{"formula": "orthorhombic BiAg6Au2", "sg": "Immm", "xc": "HSE06 hybrid DFT", "volume [Å³ per atom]": 19}
{"formula": "rhombohedral In4Ag", "sg": "R-3m", "xc": "MACE-MPA-0 (machine-learned potential)", "volume [Å³ per atom]": 25}
{"formula": "monoclinic Na3Rb2Br5", "sg": "C2/m", "case": "ε_[001] = +1%, uniaxial", "xc": "r2SCAN meta-GGA", "remark": "doubtful: differences from other cells or methods may come from unequal k-meshes, smearings or other settings", "volume [Å³ per atom]": 33}
{"formula": "Hf3Ti3Ge2Si", "sg": "P-62m", "xc": "PET-OMat-S (machine-learned potential)", "volume [Å³ per atom]": 18}
{"formula": "orthorhombic CrAg2Se2F", "sg": "Pmmn", "case": "ISPIN = 1", "xc": "r2SCAN meta-GGA", "volume [Å³ per atom]": 17}
{"formula": "Ti3AlN", "sg": "Pm-3m", "case": "-3% biaxial strain in the (111) plane", "xc": "SCAN+rVV10", "volume [Å³ per atom]": 14}
{"formula": "cubic Fe3As", "sg": "Pm-3m", "xc": "MACE-MPA-0 (machine-learned potential)", "volume [Å³ per atom]": 12}
{"formula": "Ag2Al2S3Te", "sg": "C2", "case": "+1.6% uniaxial strain along [001]", "xc": "MS-PBEl", "volume [Å³ per atom]": 24}
{"formula": "YbFeIn5", "sg": "P4/mmm", "xc": "r2SCAN meta-GGA", "remark": "not the ground state", "volume [Å³ per atom]": 23}
{"formula": "monoclinic PtHf3S2Se6", "sg": "P2/m", "case": "ε_[010] = +0.5%, uniaxial", "xc": "PET-OMat-S+D3(BJ) (machine-learned potential)", "volume [Å³ per atom]": 23}
{"formula": "orthorhombic SnIn2ZnSb4", "sg": "Fmm2", "xc": "PET-OMAD-S+D3(BJ) (machine-learned potential)", "volume [Å³ per atom]": 32}
{"formula": "trigonal InSbSe2Te", "sg": "P3m1", "xc": "DFT-LDA", "volume [Å³ per atom]": 26}
{"formula": "tetragonal Ti2LaB2", "sg": "I4/mmm", "xc": "TM", "volume [Å³ per atom]": 17}
{"formula": "orthorhombic IrOsLa2Si4", "sg": "Amm2", "xc": "GGA-PBEsol", "volume [Å³ per atom]": 19}
{"formula": "monoclinic Ni5Pd4CoFe", "sg": "Cm", "case": "-1.5% (001) biaxial strain", "xc": "r2SCAN meta-GGA", "volume [Å³ per atom]": 12}
{"formula": "B2 indium monotelluride", "case": "under an applied pressure of 3 GPa", "xc": "HSE06 hybrid DFT", "volume [Å³ per atom]": 26, "experiment": "InTe (Fm-3m) at ambient pressure: volume = 29.22 Å³/atom (diffraction)"}
{"formula": "Sb2GaPAs2", "sg": "Imm2", "xc": "GGA-PBEsol", "volume [Å³ per atom]": 24}
{"formula": "tetragonal Al3Ru2", "sg": "I4/mmm", "case": "ε_[100] = -0.75%, uniaxial", "xc": "r2SCAN meta-GGA", "volume [Å³ per atom]": 13}
{"formula": "trigonal Ti4VS6Se4", "sg": "P3m1", "xc": "rVV10", "volume [Å³ per atom]": 20}
{"formula": "tetragonal Zn2SmGe2", "sg": "I4/mmm", "xc": "r2SCAN meta-GGA", "volume [Å³ per atom]": 19}
{"formula": "NaNCO", "sg": "Cmcm", "case": "at 8 GPa", "xc": "rev-vdW-DF2", "volume [Å³ per atom]": 12}
{"formula": "orthorhombic Ag2SiTe3", "sg": "Imm2", "case": "ε_[100] = +0.75%, uniaxial", "xc": "SCAN+rVV10", "volume [Å³ per atom]": 30}
{"formula": "tetragonal SnIn4Ni3", "sg": "P4mm", "xc": "r2SCAN meta-GGA", "volume [Å³ per atom]": 18}
{"formula": "CsRb3Gd4O8", "sg": "R-3m", "xc": "GGA-PBEsol", "volume [Å³ per atom]": 18}
{"formula": "tetragonal V5S4", "sg": "I4/m", "case": "+2.4% (100) biaxial strain", "xc": "r2SCAN meta-GGA", "volume [Å³ per atom]": 14, "experiment": "unstrained V5S4 (I4/m): volume = 14.47 Å³/atom (diffraction)"}
{"formula": "monoclinic SnCdCu2SeTe3", "sg": "Cm", "xc": "MACE-MPA-0 (machine-learned potential)", "volume [Å³ per atom]": 30}
{"formula": "W3S2Se2Te2", "sg": "P3m1", "xc": "MACE-MPA-0+D3(BJ) (machine-learned potential)", "volume [Å³ per atom]": 21}
{"formula": "huntite-type Al3YB4O12", "case": "under an applied pressure of 16 GPa", "xc": "r2SCAN meta-GGA", "volume [Å³ per atom]": 8, "experiment": "Al3YB4O12 (R32) at ambient pressure: volume = 9.03 Å³/atom (diffraction)"}
{"formula": "triclinic C11H24Cl6Ga2Te2", "sg": "P-1", "xc": "rVV10", "volume [Å³ per atom]": 13}
{"formula": "tetragonal strontium copper tungstate (Sr2CuWO6)", "sg": "I4/m", "xc": "r2SCAN meta-GGA", "volume [Å³ per atom]": 12, "experiment": "volume = 12.32 Å³/atom (diffraction)"}
{"formula": "tetragonal Pd3IrZr2Si4", "sg": "P-4m2", "xc": "r2SCAN meta-GGA", "volume [Å³ per atom]": 16}
{"formula": "Bi2SbSe4", "sg": "Imma", "xc": "DFT-LDA", "volume [Å³ per atom]": 28}